Simulation summary

- gold dioxide in Cmcm, +1.6% uniaxial strain along [100]: PBE+D4 density of states within about 0.2 eV of the Fermi level 0.772 states/eV per atom
- Cs₂LiVS₄ in Fddd: GGA-PBEsol longest distance from Cs to its first shell of neighbours 3.821 Å
- RuCo₅ in Amm2, +3% biaxial strain in the (100) plane: GGA-PBE density of states within about 0.2 eV of the Fermi level 1.104 states/eV per atom, spin polarisation near the Fermi level -16.67 %, largest spin moment on one atom 1.698 μB
- InGa₂Al₃N₆ in P3m1, -1.6% biaxial strain in the (10-10) plane: GGA-PBE energy relative to the unstrained cell 6.850 meV/atom, mean in-plane stress, positive in tension -5.865 GPa
- Sn₄GeSi₇ in Pm, -1% biaxial strain in the (001) plane: GGA-PBEsol volume 24.2 Å³/atom
- Ga₅AlP₄As₂ in Cm, -3% biaxial strain in the (100) plane: GGA-PBEsol energy relative to the unstrained cell 16.70 meV/atom, mean in-plane stress, positive in tension -4.319 GPa
- HfTi₃Si₈ in C222: GGA-PBE energy of formation -0.53 eV/atom
- LaIn3 in Pm-3m: PET-OMAD-S (machine-learned potential) bulk modulus 58 GPa
- FeSi in P63/mmc, started as wurtzite: vdW-DF net moment 0.86 μB/atom; vs experiment: FeSi (phase not stated): saturation moment per atom = 0.1 μB (5 K, disordered alloy, per Fe atom, magnetisation measurements)
- RuPt in P4/mmm: WC volume 14.3 Å³/atom
- Ca₂TiSnO₆ in P4/mmm: MACE-MPA-0 (machine-learned potential) (remark: without LO-TO splitting) top optical phonon 807 cm-1
- Hg3Bi2S2Cl8 in C2/m: r²SCAN+rVV10 mean electron mass 1.45 m_e
- hexagonal cadmium sulphide, +0.75% biaxial strain in the (0001) plane: GGA-PBE volume 26.4 Å³/atom; vs experiment: unstrained CdS (P63mc): volume = 25.12 Å³/atom (diffraction)
- TaCuCo₂ in P4/mmm: SevenNet-0 (machine-learned potential) (remark: doubtful: it relaxed to a cell whose proportions differ from the given one's by over 8%) energy of formation -0.03 eV/atom
- MgZnO₂ in P4̄m2, +0.5% biaxial strain in the (001) plane: DFT-LDA lowest optical phonon at the zone centre (negative if imaginary) 186.0 cm⁻¹
- TaWO₄ in Cmmm, +1% biaxial strain in the (001) plane: GGA-PBE density of states within about 0.2 eV of the Fermi level 0.441 states/eV per atom, energy relative to the unstrained cell 3.751 meV/atom, mean in-plane stress, positive in tension 5.343 GPa
- zirconium dioxide in Pnma: SevenNet-0 (machine-learned potential) volume 22.1 Å³/atom; vs experiment: ZrO2 (P21/c): volume = 11.72 Å³/atom (diffraction)
- Mg₃Fe₂Ga₇ in C2/c: GGA-PBE energy of formation -0.18 eV/atom
- cuprous chromite in C2/m: GGA-PBEsol largest spin moment on one atom 2.733 μB; vs experiment: CuCrO2 (R-3m): ordered moment = 2.8 μB (single crystal, for Cr, 5 K, neutron diffraction)
- Y₂InGaO₆ in P6̄m2, +3% biaxial strain in the (0001) plane: GGA-PBEsol volume 13.5 Å³/atom
- InAlO3 in Imma: GLLB-SC calculated band gap 3.63 eV
- GaAlO₃ in Cm, -2.4% biaxial strain in the (100) plane: GGA-PBEsol (remark: doubtful) hole mass (harmonic mean over directions) 3.687 m_e
- GaInAs₂ in P4/mmm: LDA+SOC calculated band gap 0.00 eV; vs experiment: Ga0.5In0.5As (alloy, F-43m): band gap = 0.75 eV
- MnVAs₂Br₂ in Pm: r²SCAN net moment 0.70 μB/atom